According to PET-OMAD-S (machine-learned potential), Ca6PtAg (space group Amm2) (remark: without LO-TO splitting) has a highest phonon wavenumber at q = 0 (without LO–TO splitting) of 195 cm-1.
According to DFT-PBEsol, 2H-SiC (space group P63mc) (+3% [1-100]/[11-20] shear strain) (remark: without LO-TO splitting) has a highest phonon wavenumber at q = 0 (without LO–TO splitting) of 826 cm-1. Experimentally, unstrained SiC (3C (zinc blende), F-43m) has a highest zone-centre phonon of 797.5 cm⁻¹ (292 K, FTIR reflectance).
According to PET-OMAD-S (machine-learned potential), the barium lead indium nitride BaPbIn2N2 (space group Imma) (remark: without LO-TO splitting) has a highest phonon wavenumber at q = 0 (without LO–TO splitting) of 545 cm-1.
At the HISS level, CaCdSi (space group P63/mmc) (remark: without LO-TO splitting) shows a highest phonon wavenumber at q = 0 (without LO–TO splitting) of 301 cm-1.
According to DFT (r2SCAN), TlAlPAs (space group R3m) (remark: without LO-TO splitting) has a highest phonon wavenumber at q = 0 (without LO–TO splitting) of 431 cm-1.
At the MACE-MPA-0 (machine-learned potential) level, Ge3Si6C (space group Cm) (+1.5% axial strain in the [001] direction) (remark: without LO-TO splitting) shows a highest phonon wavenumber at q = 0 (without LO–TO splitting) of 466 cm-1.
According to PET-MAD-S 1.6 (machine-learned potential), Au3Cu (space group Pm-3m) (remark: without LO-TO splitting) has a highest phonon wavenumber at q = 0 (without LO–TO splitting) of 151 cm-1.
At the vdW-DF3-opt1 level, kesterite Cu2ZnSnSe4 ((100) in-plane biaxial strain of +1%) (remark: without LO-TO splitting) shows a highest phonon wavenumber at q = 0 (without LO–TO splitting) of 217 cm-1. As measured, unstrained Cu2ZnSnSe4 (I-4) has a highest zone-centre phonon of 236 cm⁻¹ (powder, Raman).
At the PET-MAD-S 1.6 (machine-learned potential) level, the Ba-Y-Pt compound BaYPt2 (space group Amm2) (remark: without LO-TO splitting) shows a highest phonon wavenumber at q = 0 (without LO–TO splitting) of 141 cm-1.
According to PBE0, MgLa2GeO6 (space group R-3) (at 15 GPa) (remark: without LO-TO splitting) has a highest phonon wavenumber at q = 0 (without LO–TO splitting) of 822 cm-1.
According to SOGGA, kesterite Ag2ZnSnTe4 (+2.25% (001) biaxial strain, out-of-plane dimension fixed) (remark: without LO-TO splitting) has a highest phonon wavenumber at q = 0 (without LO–TO splitting) of 169 cm-1.
According to PET-MAD-S 1.6 (machine-learned potential), Al6NP5 (space group P3m1) (remark: without LO-TO splitting) has a highest phonon wavenumber at q = 0 (without LO–TO splitting) of 713 cm-1.
According to MACE-MPA-0 (machine-learned potential), the Fe-Ir-Cd compound FeIr2Cd3 (space group P4/mmm) (lattice fixed to that of FeIr2Al3) (remark: without LO-TO splitting) has a highest phonon wavenumber at q = 0 (without LO–TO splitting) of 341 cm-1.
At the DFT-PBEsol level, Hg4SeTe3 (space group P3m1) (lattice fixed to that of Hg4STe3) (remark: without LO-TO splitting) shows a highest phonon wavenumber at q = 0 (without LO–TO splitting) of 166 cm-1.
According to DFT-PBEsol, the Mg-Ti-Mo compound MgTi2Mo (space group P4/mmm) (remark: without LO-TO splitting) has a highest phonon wavenumber at q = 0 (without LO–TO splitting) of 290 cm-1.
According to HISS, B2 RhIn ((110) in-plane biaxial strain of +1.6%) (remark: without LO-TO splitting) has a highest phonon wavenumber at q = 0 (without LO–TO splitting) of 189 cm-1.
According to DFT (LDA), PbHgSSe (space group P63mc) (at 1 GPa) (remark: without LO-TO splitting) has a highest phonon wavenumber at q = 0 (without LO–TO splitting) of 220 cm-1.
According to DFT-PBEsol, the Mo-Ag-Cu compound Mo2Ag2Cu (space group I4mm) (+1.6% axial strain in the [001] direction) (remark: without LO-TO splitting) has a highest phonon wavenumber at q = 0 (without LO–TO splitting) of 221 cm-1.
At the DFT-PBEsol level, Ba2Ir2CuRhB4 (space group C222) (remark: without LO-TO splitting) shows a highest phonon wavenumber at q = 0 (without LO–TO splitting) of 643 cm-1.
According to DFT-PBEsol, the Y-Fe-Zn compound Y3Fe2Zn (space group P4/mmm) (remark: doubtful: it relaxed to a cell whose proportions differ from the given one's by over 8%; without LO-TO splitting) has a highest phonon wavenumber at q = 0 (without LO–TO splitting) of 181 cm-1.
According to DFT (LDA), the silver tungsten sulfide Ag2WS4 (space group I-42m) (remark: without LO-TO splitting) has a highest phonon wavenumber at q = 0 (without LO–TO splitting) of 450 cm-1.
At the hybrid DFT (HSE06) level, the hafnium germanide Hf2Ge (space group I4/mcm) ((001) in-plane biaxial strain of -2%) (remark: without LO-TO splitting) shows a highest phonon wavenumber at q = 0 (without LO–TO splitting) of 254 cm-1.
At the SevenNet-0 (machine-learned potential) level, Cs2FCl (space group R-3m) (remark: without LO-TO splitting) shows a highest phonon wavenumber at q = 0 (without LO–TO splitting) of 158 cm-1.
According to DFT-PBEsol, the Ca-Ir-Sn compound CaIrSn3 (space group I4mm) (remark: without LO-TO splitting) has a highest phonon wavenumber at q = 0 (without LO–TO splitting) of 216 cm-1.
At the PET-MAD-S 1.6 (machine-learned potential) level, La6Cu2SiGeSe14 (space group P3) (-3.6% axial strain in the [1-100] direction) (remark: without LO-TO splitting) shows a highest phonon wavenumber at q = 0 (without LO–TO splitting) of 420 cm-1.
According to hybrid DFT (HSE06), the Li-Pd compound Li5Pd (space group P-62m) (lattice fixed to that of Mg5Pd) (remark: without LO-TO splitting) has a highest phonon wavenumber at q = 0 (without LO–TO splitting) of 369 cm-1.
According to hybrid DFT (HSE06), the barium indium oxide Ba3In2O6 (space group I4/mmm) (remark: without LO-TO splitting) has a highest phonon wavenumber at q = 0 (without LO–TO splitting) of 576 cm-1.
According to hybrid DFT (HSE06), CuGa7 (space group Fm-3m) (on the lattice of AgGa7) (remark: without LO-TO splitting) has a highest phonon wavenumber at q = 0 (without LO–TO splitting) of 160 cm-1.
At the DFT (r2SCAN) level, the calcium magnesium germanide CaMgGe (space group P4/nmm) (remark: without LO-TO splitting) shows a highest phonon wavenumber at q = 0 (without LO–TO splitting) of 294 cm-1.
According to DFT (r2SCAN), Ga7PBi6 (space group I-4m2) (remark: without LO-TO splitting) has a highest phonon wavenumber at q = 0 (without LO–TO splitting) of 285 cm-1.
At the DFT-PBEsol level, Ag2CdGeCl6 (space group R3) (lattice fixed to that of Ag2PbGeCl6) (remark: without LO-TO splitting) shows a highest phonon wavenumber at q = 0 (without LO–TO splitting) of 228 cm-1.
According to PET-OMat-S (machine-learned potential), the cesium chloride CsCl (space group P63/mmc) (remark: without LO-TO splitting) has a highest phonon wavenumber at q = 0 (without LO–TO splitting) of 129 cm-1. As measured, CsCl (Pm-3m) has a highest zone-centre phonon of 101 cm⁻¹ (film, far-infrared transmission).